Simulation summary

polar orthorhombic Hf0.5Zr0.5O2 whose cation sites are 6.25% Y and 6.25% Gd, with 3.12% of the O sites vacant to compensate, zero external stress, random alloy modelled by one Hf14Zr14Y2Gd2O62 SQS | DFT-r2SCAN (remark: not checked against measurements) | unit-cell edge length a: 5.281 Å | lattice parameter b: 5.093 Å | lattice constant c: 5.145 Å
4-formula-unit SrTiO3 perovskite supercell with 1 Zr substituted for Ti, coherently strained (110) film, biaxial ε∥ = 0%, P1 symmetry, referred to pseudocubic axes with b ≥ a | DFT (LDA) (remark: not checked against measurements; for one orientation of the dopants) | unit-cell edge length a: 3.895 Å | b: 3.913 Å | lattice parameter c: 3.908 Å | volume per formula unit: 59.57 Å3 | average inter-octahedral bond angle at the shared anions: 165.1 ° | largest absolute difference between a cell angle and 90°: 0.2 °
AlN with 25% cation-site Gd doping in the layered-hexagonal (h-BN-type) phase, layers held planar, zero external stress, random alloy modelled by one Al36Gd12N48 SQS | DFT-PBEsol (remark: not checked against measurements) | unit-cell edge length a: 3.471 Å | lattice constant c: 4.512 Å
rs-AlN with 83.3 cation% Ga, zero external stress, random alloy modelled by one Ga40Al8N48 SQS | DFT (LDA) | unit-cell edge length a: 4.156 Å
zb-GaN:Sr,Sn with Sr on 25% and Sn on 25% of cation sites, zero external stress, random alloy modelled by one Ga24Sr12Sn12N48 SQS | DFT-PBEsol (remark: not checked against measurements) | unit-cell edge length a: 4.867 Å
zinc blende GaN with Zn on 33.3% of the cation sites and Nb on 16.7% of the cation sites, stress-free, one quasi-random Ga24Zn16Nb8N48 cell | r2SCAN+rVV10 (remark: not checked against measurements) | unit-cell edge length a: 4.578 Å
Zn-Hf co-doped wurtzite AlN with 8.33% Zn and 8.33% Hf on the cation sites, zero external stress, random alloy modelled by one Al40Zn4Hf4N48 SQS | DFT-PBEsol (remark: not checked against measurements) | unit-cell edge length a: 3.169 Å | lattice constant c: 5.012 Å
polar orthorhombic (Pca21) HfO2 with Al on 6.25% of the cation sites and compensating vacancies on 1.56% of the O sites, with the dopants filling adjacent cation planes in turn, normal to the polar phase's c axis, stress-free, Hf30Al2O63 cell | DFT-HSE06 (remark: not checked against measurements) | unit-cell edge length a: 5.243 Å | lattice parameter b: 5.019 Å | lattice constant c: 5.052 Å
FeSi-type PdAl | DFT-PBEsol | lattice parameter along the a axis: 4.8504 Å [observed: a = 4.867 Å (FeSi type (B20), high-temperature phase)]
polar orthorhombic ZrO2 whose cation sites are 6.25% La and 3.12% Ti, with 1.56% of the O sites vacant to compensate, zero external stress, random alloy modelled by one Zr29La2TiO63 SQS | DFT-r2SCAN (remark: not checked against measurements) | unit-cell edge length a: 5.312 Å | lattice parameter b: 5.094 Å | lattice constant c: 5.135 Å
Li2PdAl (F-43m, #216) | RPBE | lattice parameter along the a axis: 6.170 Å [observed: a = 6.033 Å (diffraction)]
beryllium- and oxygen-doped cubic rocksalt Al0.67Sc0.33N (4.17% of cation sites and 4.17% of anion sites, respectively), zero external stress, random alloy modelled by one Al30Sc16Be2N46O2 SQS | DFT-PBEsol (remark: not checked against measurements) | unit-cell edge length a: 4.209 Å